First-principles data

| compound | space group | case | experiment | theory | remark | result |
|---|---|---|---|---|---|---|
| V2Ti3C5 | C2/m | (010) surface plane, film 6.3 angstroms in thickness | - | PET-OMAD-S (machine-learned potential) | - | E_surf 1.80 J/m2 |
| Mo3CrC4 | Imm2 | - | - | MACE-MPA-0 (machine-learned potential) | - | enthalpy of formation -0.03 eV per atom |
| PdRuO4 | - | (010)-oriented slab, approximately 10 Å in thickness, {110}-oriented in the parent tetragonal frame, carbon in place of the outermost oxygen | - | PBEsol | - | workfunction 5.69 eV |
| Mo2TaN3 | P-31m | - | - | PET-MAD-S 1.6 (machine-learned potential) | - | K_0 285 GPa |
| Ga5InSc6 | Immm | - | - | HISS | - | N(E) within ~0.4 eV of E_F 0.411 states/eV per atom |
| BiIrTh | - | (110)-oriented slab, ca. 7 Å thick, outermost thorium exchanged for lanthanum | - | HSEsol | doubtful: this k-mesh is coarse for a metal | workfunction 3.38 eV |
| scheelite-type VLuO4 | I41/a | - | VLuO4 (I41/amd): volume = 12.80 Å³/atom (298 K, diffraction) | SevenNet-0 (machine-learned potential) | - | average volume per atom 11.6 Å³/atom |
| Cu2Ir3 | R-3m | (0001) surface plane, film 10.7 angstroms in thickness | - | BEEF-vdW | - | workfunction 5.92 eV |
| Sn13Co2 | P-1 | - | - | PBEsol | - | N(E) within ~0.4 eV of E_F 0.443 states/eV per atom |
| AlCoF6 | R-3 | (10-10) surface plane, film 4.3 angstroms in thickness | - | r2SCAN | doubtful: the cells may differ in a second way, such as a distortion that only some of them made, so their differences needn't come from the stated change | ionisation energy 9.38 eV |
| Zn3Cd3S4Te2 | P3m1 | neutral Te on the S site (TeS) (site 2 of 4), 36-atom supercell, referenced to the pure elements | - | r2SCAN | - | ΔE_f 0.95 eV |
| Nb5Ti | Cmmm | (100) surface plane, film 9.2 angstroms in thickness | - | HSEsol | doubtful: it includes the strain energy of another functional's geometry | E_surf 2.32 J/m2 |
| BiMoTi2 | P4/mmm | - | - | r2SCAN | - | N(E) within ~0.4 eV of E_F 0.669 states/eV per atom |
| Hf2N2O | P21/m | (010) surface plane, film 6.8 angstroms in thickness | - | BEEF-vdW | - | CBM depth below vacuum 2.67 eV |
| WHfC | P31m | neutral W self-interstitial (W_i), 27-atom supercell, referenced to the pure elements | - | vdW-DF3-opt1 | doubtful: it includes the strain energy of another functional's geometry | ΔE_f 6.38 eV |
| PuRb2Cl6 | P-3m1 | (10-10) surface plane, film 12.5 angstroms in thickness | - | HLE16 | - | ionisation energy 7.64 eV |
| stannite SnCdCu2S4 | I-42m | Pd on the Cu site (PdCu), site fraction 1/8 | - | PET-OMat-S (machine-learned potential) | - | substitution energy 0.79 eV |
| Ni3Sn-type AlLa3 | P63/mmc | (0001) surface plane, film 8.1 angstroms in thickness | - | HSE06 | - | N(E) within ~0.2 eV of E_F 0.942 states/eV per atom |
| AlFeMnTi | F-43m | (110) surface plane, film 6.2 angstroms in thickness | - | PBEsol | doubtful | magnetic moment 0.75 Bohr magnetons per atom |
| Ni2Nb3 | I4/mmm | neutral vacancy on the Nb sublattice (VNb) (14-fold site), 25 atoms per supercell | - | HSE06 | - | N(E) within ~0.4 eV of E_F 0.671 states/eV per atom |
| ScTaCo2Bi2 | Pmn21 | - | - | HSE06 | - | calculated widest band gap in the vicinity of the Fermi level 1.064 eV; calculated energy of the lowest unoccupied state relative to the highest occupied state 1.064 eV |
| Zn4Pd2Ba3 | C2/m | - | - | PBEsol | - | N(E) within ~0.4 eV of E_F 0.610 states/eV per atom |
| Al5AsSb4 | Imm2 | (100) surface plane, film 6.4 angstroms in thickness | - | r2SCAN | - | CBM depth below vacuum 4.88 eV |
| MoWGe4 | P4/mmm | (110) surface plane, film 11.7 angstroms in thickness | - | r2SCAN | - | N(E) within ~0.2 eV of E_F 0.579 states/eV per atom |
| SiSn | C2 | Sb on the Sn site (SbSn) (site 3 of 5), site fraction 1/15 | - | r2SCAN | - | length of lattice vector a 6.030 Å; length of lattice vector b 29.96 Å; unit-cell edge length c 4.253 Å; mean distance between the dopant and its 4 nearest neighbours 2.733 Å; ΔV_atom/V_atom 0.300 % |
| WMo2S6 | Cm | sheet, 2 layers | - | LDA | - | calculated direct band gap 1.096 eV |
| InV4C2Sb | P-6m2 | Zn on the In site (Zn_In), site fraction 1/4 | - | r2SCAN+SOC | doubtful: it includes the strain energy of another functional's geometry | substitution energy 0.23 eV |
| Ga2TeSe4 | I4/m | - | - | PBEsol+D3(BJ) | - | effective mass of electrons 0.18 m_0 |
| RuCaAsF | P4/nmm | (100) surface plane, film 6.0 angstroms in thickness | - | rev-vdW-DF2 | - | workfunction 4.04 eV |
| TiNb2Sn | P42/mmc | neutral Sn vacancy, 32-atom cell | - | r2SCAN | doubtful: the average over energy may be far from the value at the Fermi level itself, and can even change the other way | N(E) within ~0.4 eV of E_F 1.207 states/eV per atom |
| InGaPAs | Cm | Pb substituting for Ga (site 2 of 2), 25% Pb | - | r2SCAN | - | calculated energy of the lowest unoccupied state relative to the highest occupied state 0.000 eV |
| Ca3BaO4 | Pm-3m | - | - | PBEsol | - | K_0 99 GPa |